Calculated properties

Compound	Symmetry	Method	Remark	Result	observed
CsLuNb6Cl18	P-31c	DFT (r2SCAN)	-	calculated lowest direct bandgap 1.08 eV	-
SrBiCoRuO6	Pc	hybrid DFT (HSE06)	-	calculated lowest direct bandgap 2.01 eV	-
C11H10Cl2N2	Cc	hybrid DFT (HSE06)	-	calculated lowest direct bandgap 3.75 eV; calculated energy gap including spin-orbit interaction 3.75 eV	-
GaCl2	Pnna	hybrid DFT (HSE06)	-	calculated lowest direct bandgap 4.55 eV; calculated energy gap including spin-orbit interaction 4.54 eV	-
C12H19Cl3O3Si2	P-1	hybrid DFT (HSE06)	-	calculated lowest direct bandgap 4.96 eV; calculated energy gap including spin-orbit interaction 4.93 eV	-
Zn2VN3	Cmc2_1	hybrid DFT (HSE06)	-	calculated lowest direct bandgap 2.53 eV; calculated energy gap including spin-orbit interaction 2.34 eV	Zn2VN3 (alloy, P63mc): band gap = 2.15 eV (film, optical transmittance edge)
AuSH	Aem2	hybrid DFT (HSE06)	-	calculated lowest direct bandgap 2.59 eV; calculated energy gap including spin-orbit interaction 2.15 eV; calculated Eg^dir (with SOC) 2.29 eV	-
MgSnSi2O6	C2/c	hybrid DFT (HSE06)	-	calculated lowest direct bandgap 4.30 eV; calculated energy gap including spin-orbit interaction 4.22 eV; calculated Eg^dir (with SOC) 4.29 eV	-
C14H15N3	P-1	hybrid DFT (HSE06)	-	calculated lowest direct bandgap 1.98 eV; calculated energy gap including spin-orbit interaction 1.92 eV	-
Cs2WS4	P2_1/m	r²SCAN+rVV10	-	calculated lowest direct bandgap 2.57 eV; calculated energy gap including spin-orbit interaction 2.52 eV	-
α-B	-	GW (G0W0 from r²SCAN)	-	calculated lowest direct bandgap 2.51 eV; QP weight at the VBM 0.80; quasiparticle renormalization factor Z at the CBM 0.82	B (amorphous): smallest direct gap = 1.38 eV (film, from spectral dependence of imaginary permittivity, optical constants)
AgCuF6	P312	hybrid DFT (HSE06)	-	calculated lowest direct bandgap 2.94 eV	-
coronene (C24H12)	-	hybrid DFT (HSE06)	-	calculated lowest direct bandgap 3.12 eV; calculated energy gap including spin-orbit interaction 2.97 eV	C24H12 (P21/c): optical gap = 2.8 eV (film, 100 nm, electron energy-loss spectroscopy)
C6H12N6O8Pt	P2_1/c	r²SCAN+rVV10	-	calculated lowest direct bandgap 1.78 eV; calculated energy gap including spin-orbit interaction 1.61 eV	-
K3MnBr5	I4/mcm	hybrid DFT (HSE06)	-	calculated lowest direct bandgap 4.86 eV	-
Ag2NiVS4	P-42m	hybrid DFT (HSE06)	-	calculated lowest direct bandgap 1.66 eV	-
MnInAlS4	I-4	hybrid DFT (HSE06)	-	calculated lowest direct bandgap 3.28 eV	-
Sm3Ti3O8Se2	P2_1/m	hybrid DFT (HSE06)	4f levels left out	calculated lowest direct bandgap 1.65 eV	-
Rb3Cd2MnF9	P-3m1	hybrid DFT (HSE06)	-	calculated lowest direct bandgap 3.72 eV	-
AgCoPO4	I-4	hybrid DFT (HSE06)	-	calculated lowest direct bandgap 3.81 eV	-
AgPaVS4	Imma	hybrid DFT (HSE06)	-	calculated lowest direct bandgap 1.58 eV; calculated energy gap including spin-orbit interaction 1.40 eV	-
PuP4O12	P-1	DFT (r2SCAN)	-	calculated lowest direct bandgap 1.64 eV; calculated energy gap including spin-orbit interaction 1.63 eV	-
TaMnRuSn	F-43m	DFT (r2SCAN)	-	calculated lowest direct bandgap 0.69 eV; calculated energy gap including spin-orbit interaction 0.10 eV	-
Bi4Nb2O11	P-1	hybrid DFT (HSE06)	-	calculated lowest direct bandgap 3.52 eV; calculated energy gap including spin-orbit interaction 3.43 eV; calculated Eg^dir (with SOC) 3.47 eV	-